Task: estimate the r²SCAN+rVV10 result for Be2RaSeBr4 in P-421m, No. 113.
Answer: formation energy from the elements -1.52 eV per atom

Q: What does r²SCAN+rVV10 give for Rb2NaLiTe2 in P-4m2?
A: The formation energy from the elements is -1.21 eV per atom.

Task: estimate the r2SCAN result for NiU2Si3 in P6/mmm, No. 191.
Answer: formation energy from the elements -0.58 eV per atom

Q: What does r2SCAN give for AgNa2I4 in C2/m, No. 12?
A: The formation energy from the elements is -0.89 eV per atom.

Task: estimate the r2SCAN result for Sn3Pt2PdZr3 in P3m1, No. 156.
Answer: formation energy from the elements -1.06 eV per atom

Q: What does r2SCAN give for SrGe3O6 in P-31c, No. 163?
A: The formation energy from the elements is -1.93 eV per atom.

Task: estimate the PBE result for AlRbGeO4 in Cc, No. 9.
Answer: formation energy from the elements -2.24 eV per atom

Q: What does r²SCAN+rVV10 give for Cs3PaS4 in Pnma?
A: The formation energy from the elements is -1.56 eV per atom.

Q: What does r²SCAN+D4 give for lutetium oxide hydroxide (LuO(OH)) in Pnma, No. 62?
A: The formation energy from the elements is -2.86 eV per atom.

Q: What does r2SCAN give for CrBa3S5 in P63/mcm, No. 193?
A: The formation energy from the elements is -1.86 eV per atom.

Task: estimate the r2SCAN result for NiScB4 in Cmmm, No. 65.
Answer: formation energy from the elements -0.60 eV per atom

Task: estimate the PBE result for Os2MgSi in P4/mmm, No. 123.
Answer: formation energy from the elements -0.05 eV per atom

Task: estimate the r²SCAN+rVV10 result for rock-salt YSe in Fm-3m.
Answer: formation energy from the elements -2.04 eV per atom

Task: estimate the r2SCAN result for CsAs2F7 in Fmm2, No. 42.
Answer: formation energy from the elements -2.45 eV per atom

Task: estimate the r²SCAN+D4 result for CO2Cl2 in C2/m, No. 12.
Answer: formation energy from the elements -0.87 eV per atom

Q: What does PBE give for Ni8MnSb in P4/m, No. 83?
A: The formation energy from the elements is -0.06 eV per atom.

Q: What does r2SCAN give for Li9BN4 in C2/m, No. 12?
A: The formation energy from the elements is -0.63 eV per atom.

Task: estimate the r2SCAN result for LiNa5O3 in P-3m1, No. 164.
Answer: formation energy from the elements -1.43 eV per atom

Task: estimate the r²SCAN+rVV10 result for Mn2O3 in Fdd2.
Answer: formation energy from the elements -2.07 eV per atom
Experiment gives Mn2O3 (phase not stated) a formation enthalpy of -957 kJ/mol (298 K).

Q: What does r2SCAN give for Mn7Ti6H2 in C2, No. 5?
A: The formation energy from the elements is -0.17 eV per atom.

Task: estimate the PBEsol result for TiMgTe2 in P-3m1, No. 164.
Answer: formation energy from the elements -0.65 eV per atom

Task: estimate the r2SCAN result for barium fluorozirconate (BaZrF6) in R-3m, No. 166.
Answer: formation energy from the elements -4.13 eV per atom

Q: What does r2SCAN give for Cs2Pt3Te2O12 in P-1?
A: The formation energy from the elements is -1.05 eV per atom.

Task: estimate the r2SCAN result for Cu3NaCs2F12 in C2, No. 5.
Answer: formation energy from the elements -2.21 eV per atom

Q: What does r2SCAN give for Li2NiSi3 in R-3m?
A: The formation energy from the elements is -0.24 eV per atom.

Q: What does r2SCAN give for CoEu2H6Cl in R-3m, No. 166?
A: The formation energy from the elements is -0.83 eV per atom.

Task: estimate the r²SCAN+rVV10 result for Mn3Br4Cl4 in C2/m.
Answer: formation energy from the elements -1.23 eV per atom

Task: estimate the r2SCAN result for Li4TeO4 in C2/m, No. 12.
Answer: formation energy from the elements -1.63 eV per atom

Q: What does r²SCAN+rVV10 give for BaSr2Te4 in Immm?
A: The formation energy from the elements is -1.67 eV per atom.

Task: estimate the PBE0 result for zinc(II) fluoride (ZnF2) in P3221, No. 154.
Answer: formation energy from the elements -2.40 eV per atom
Experiment gives ZnF2 (P42/mnm) a formation enthalpy of -2.64 eV/atom (298 K, thermochemical tables).

Task: estimate the r2SCAN result for MoSn2 in P6222.
Answer: formation energy from the elements 0.06 eV per atom

Task: estimate the r2SCAN result for Ag4Ba3KO8 in I4/mmm, No. 139.
Answer: formation energy from the elements -1.38 eV per atom